First-principles data

1. alpha-Bi2O3 (P21/c): HSE06@PBE calculated direct band gap 3.433 eV [measured: Bi2O3 (β, tetragonal, P-421c): band gap = 2.58 eV]
2. monoclinic Bi5SbSeTe8 (Cm), atomically thin sheet, 1-layer: PBE+D3(BJ) energy of cleavage 0.44 J m-2
3. monoclinic Al6As3P2Sb (Cm), (010) surface, 18.2 Å thick film: HSE06@PBE conduction band minimum below the vacuum level 3.51 eV
4. 2H-AlCuO2: rigid-ion Morse (force field) average volume per atom 9.8 A^3/atom [measured: volume = 9.99 Å³/atom (diffraction)]
5. tetragonal C3NbTa2 (I4/mmm), (110) surface, 6.7 Å thick film: DFT-PBE E_vac − E_F 3.52 eV
6. CdI2-type HfSe2, atomically thin sheet, 2 monolayers: r2SCAN+rVV10 ionization energy 5.89 eV
7. tetragonal AgAl2Co (P4/mmm), substitutional nickel on the cobalt site, with 12.5% nickel and -3% equibiaxial strain parallel to (001) in the ordered crystal's frame: DFT-PBEsol (remark: doubtful) M_tot per cell 2.794 μ_B
8. monoclinic Hf2N3Ti (C2/m), (100) surface, 6.6 Å thick film: DFT-PBEsol γ_surf 1.79 J m-2
9. tetragonal BFe2, (101) surface, 4.8 Å thick film: DFT-PBEsol γ_surf 3.11 J m-2
10. trigonal Mo3S4Se4W (P3m1), neutral selenium-on-molybdenum antisite defect (next to 6 S), 36-site supercell: optB88-vdW calculated highest occupied to lowest unoccupied eigenvalue gap 0.000 eV
11. monoclinic Cl4H8Li3NaO4 (C2/m): DFT-r2SCAN (remark: doubtful) direction-averaged hole mass m_h (harmonic mean) 1.747 m₀
12. B19 PtTi, (100) surface, 13.7 Å thick film: DFT (LDA) (remark: doubtful: it includes the strain energy of another functional's geometry) γ_surf 2.21 J m-2
13. Zr4C3N (Pm-3m), neutral Zr vacancy (next to 4 C and 2 N), 32-atom cell: r2SCAN+rVV10 average DOS within approximately ±0.4 eV of the Fermi level 0.182 states/eV per atom
14. molybdomenite (O3PbSe), atomically thin sheet, 2 monolayers: DFT (LDA) ionization energy 6.03 eV
15. rhombohedral CHf2N4Zr3 (R-3m): MACE-MPA-0 (machine-learned potential) elastic stiffness coefficient c44 165.4 GPa, Poisson's ratio (Hill) 0.258
16. half-Heusler AuScSn, (110) surface, 4.6 Å thick film: DFT-HSE06 calculated direct band gap 0.849 eV
17. tetragonal CoGa8Y2 (P4/mmm), neutral gallium vacancy (site 3 of 3), 33-site supercell: DFT-PBE average DOS within approximately ±0.4 eV of the Fermi level 0.375 states/eV per atom
18. orthorhombic Si2TiZr (Pmn21), substitutional hafnium on the zirconium site, with 25% hafnium and -3% equibiaxial strain parallel to (001) in the ordered crystal's frame: DFT-PBE average DOS within approximately ±0.4 eV of the Fermi level 0.355 states/eV per atom
19. triclinic Ge3Si (P-1), neutral hydrogen interstitial defect, 32-site supercell: HSE03 calculated widest DOS gap near the Fermi level E_F 0.707 eV, calculated highest occupied to lowest unoccupied eigenvalue gap 0.000 eV
20. pyrite-type PtSb2, (001) surface, 9.8 Å thick film: DFT-PBE average DOS within approximately ±0.2 eV of the Fermi level 0.369 states/eV per atom
21. Sc2GaAlO6 (R3), neutral Al vacancy, 40-atom cell: DFT-PBEsol M_tot per cell 3 μ_B, maximum site-projected spin moment 0.350 μ_B
22. rhombohedral Al5AsInP5 (R3): PET-OMAD-S (machine-learned potential) average volume per atom 21.6 A^3/atom
23. cubic Al3As4Ga (P-43m): DFT-r2SCAN average volume per atom 22.9 A^3/atom
24. 3R graphite (C), atomically thin sheet, 3 monolayers: rVV10 energy of cleavage 0.49 J m-2
25. tetragonal OSZr, (100) surface, 5.4 Å thick film: DFT-r2SCAN ionization energy 5.91 eV
26. cubic Cu4OS (P-43m): DFT-PBEsol optical anisotropy Δn (n_e − n_o) 0.000
27. Ti3Mo3Al2C4 (P3m1): DFT (LDA) (remark: doubtful: it includes the strain energy of another functional's geometry) formation energy from the elements -0.49 eV atom⁻¹
28. MgZnCd2F8 (Immm): GLLB-SC calculated band gap E_g 6.75 eV
29. HfZr4O10 (I4/m): PBE0@PBE calculated direct band gap 6.422 eV
30. Si6Sn5Ge (P31m): DFT-r2SCAN empirical Vickers hardness estimate 6.664 GPa, longitudinal wave velocity of the polycrystalline aggregate 5.310 km/s, transverse sound velocity v_t of the polycrystalline aggregate 3.157 km/s, θ_D from elastic constants 350.9 K
31. monoclinic HfSi8Ti2Zr (Cm): DFT-r2SCAN (remark: doubtful: it includes the strain energy of another functional's geometry) mixing energy relative to ZrTiSi4 and HfTiSi4 in the Amm2 structure 1.260 meV/atom
32. monoclinic HfSi8TaTiV (Cm): DFT-PBEsol calculated band gap E_g 0.00 eV